First-principles data

## Ga₆P₂AsSb₃ (P3m1, no. 156), +3.6% uniaxial strain along [0001], other dimensions held
DFT-PBEsol results
energy relative to the unstrained cell: 12.22 meV/atom
uniaxial stress, positive in tension: 4.286 GPa

## NbAu₂ (P6/mmm, no. 191), at 12 GPa
LAK results
density of states within about 0.2 eV of the Fermi level: 0.270 states/eV per atom
mean Fermi velocity: 7.009 10⁵ m/s

## Na₃TeF (Pm3̄m, no. 221), at 6 GPa
DFT-PBEsol results
computed band gap: 2.9 eV

## WSeTe (C2/m, no. 12), -1% biaxial strain in the (100) plane
optPBE-vdW results
density of states within about 0.2 eV of the Fermi level: 0.276 states/eV per atom
energy relative to the unstrained cell: 3.040 meV/atom
mean in-plane stress, positive in tension: -1.850 GPa

## Ni₂PdSi₂ (P4/mbm, no. 127)
DFT-r2SCAN results
volume: 12 Å³/atom

## HfTi3C2 (Pm)
N12 results
volume: 13 Å³/atom

## B₂NAs (P4̄m2, no. 115), -1.6% uniaxial strain along [001]
optPBE-vdW results
energy relative to the unstrained cell: 3.074 meV/atom
uniaxial stress, positive in tension: -6.132 GPa

## CuIn₃As₂Se₂ (P4̄m2, no. 115)
DFT-r2SCAN results
formation energy: -0.5 eV/atom

## HfRuI₆ (P3̄1m, no. 162), +1.5% biaxial strain in the (0001) plane
DFT (LDA) results
lowest optical phonon at the zone centre (negative if imaginary): -54.99 cm⁻¹

## Cd₂Sn₂AsSb₃ (C2, no. 5)
SCAN results
remark: doubtful: it includes the strain energy of another functional's geometry
formation energy: 0.0 eV/atom

## Ca₂NiPdIn₄ (Amm2, no. 38)
optB88-vdW results
density of states within about 0.2 eV of the Fermi level: 0.432 states/eV per atom

## K₂CO₃ (P6₃/mcm, no. 193)
DFT-PBEsol results
remark: without LO-TO splitting
highest zone-center phonon frequency: 1391 cm-1

## HfSeH₂ (R3m, no. 160)
TM results
hole mass (harmonic mean over directions): 0.493 m_e

## ReAlSn (I4mm, no. 107)
WC results
remark: doubtful: the gap is so narrow that the bands may be inverted
hole mass (harmonic mean over directions): 0.632 m_e

## La₂AuO₂ (I4/mmm, no. 139)
DFT-PBEsol results
elastic constant C33: 104.1 GPa
elastic constant C44: 7.09 GPa
Drude plasma energy (mean over directions): 3.227 eV
Drude plasma energy (in the basal plane): 3.908 eV
Drude plasma energy (along c): 0.835 eV
resistivity times mean free path, ρλ (mean over directions): 24.11 10⁻¹⁶ Ω m²

## Zn₂Hg₂SeS₃ (P1, no. 1), on the lattice of Zn2Cd2SeS3
DFT-HSE06 results
remark: without LO-TO splitting
highest zone-center phonon frequency: 327 cm-1

## CsPbBr₃ (R3̄c, no. 167)
DFT-PBEsol results
volume: 39 Å³/atom
experiment: CsPbBr3 (Pnma): volume = 39.66 Å³/atom (293 K, diffraction)

## VW₂CN₂ (Amm2, no. 38)
PET-OMAD-S (machine-learned potential) results
volume: 10 Å³/atom

## ScTeH (P6̄m2, no. 187)
DFT (LDA) results
computed smallest direct gap: 0.420 eV

## ScPO₄ (Cmmm, no. 65)
DFT-r2SCAN results
hole mass (harmonic mean over directions): 1.918 m_e

## W3MoC4 (Pmm2)
LAK results
computed band gap: 0.0 eV

## NbRh₂Cu (P4/mmm, no. 123)
SevenNet-0 (machine-learned potential) results
formation energy: -0.3 eV/atom

## KGaS₃ (Cmc2₁, no. 36)
DFT-r2SCAN results
volume: 27 Å³/atom

## Na₂InNbO₄ (I4̄2m, no. 121)
DFT-HSE06 results
remark: doubtful: it relaxed to a cell whose proportions differ from the given one's by over 8%; without LO-TO splitting
highest zone-center phonon frequency: 826 cm-1

## Sc₃ZrO (Pm3̄m, no. 221), on the lattice of Y3ZrO
HSE12 results
computed band gap: 0.0 eV

## Ac₄Se₃SCl₄ (P4̄3m, no. 215)
DFT-PBEsol results
shear modulus (Hill average): 20.46 GPa
Young's modulus (Hill average): 54.70 GPa
highest zone-centre vibration of the computed cell: 223.1 cm⁻¹
energy of mixing from AcSCl and AcSeCl in the F-43m structure: 1.956 meV/atom
Poisson's ratio (Hill average): 0.337
longitudinal speed of sound in a polycrystal: 3.678 km/s

## NaLiCdO₂ (P3m1, no. 156)
WC results
computed smallest direct gap: 0.940 eV

## Pb6S3Se2Te (P3m1)
DFT-PBEsol results
volume: 34 Å³/atom

## Hf2AlC (R3m)
DFT-HSE06 results
formation energy: -0.8 eV/atom

## Cu₂AlBSe₄ (I4̄, no. 82)
PET-OMAD-S (machine-learned potential) results
lowest optical phonon at the zone centre (negative if imaginary): 64.39 cm⁻¹
mean lattice thermal conductivity at 300 K: 4.506 W/(m K)
lattice thermal conductivity across the c axis at 300 K: 4.376 W/(m K)
lattice thermal conductivity along the c axis at 300 K: 4.764 W/(m K)
mean lattice thermal conductivity at 300 K with a single isotope of each element: 4.580 W/(m K)

## SrZn2GaSi (I4mm)
WC results
remark: doubtful: it includes the strain energy of another functional's geometry
formation energy: -0.4 eV/atom

## LiScS₂ (P3̄m1, no. 164)
PET-OMAD-S (machine-learned potential) results
volume: 17 Å³/atom